DFT results

trigonal Ga3As2Sb (space group P3m1, No. 156) / MACE-MPA-0 (machine-learned potential) / V/N 26 A^3/atom
VFe (space group Pm-3m) / DFT-PBEsol / V/N 12 A^3/atom; vs expt.: volume = 12.32 Å³/atom (diffraction)
monoclinic In6Ga2As7N (space group Pm, No. 6) / PET-MAD-S 1.6 (machine-learned potential) / V/N 25 A^3/atom
CoO, (001) film, about 12 Å thick, with Mn for the outermost Co / rVV10+U / magnetic moment per atom 1.8 μB/atom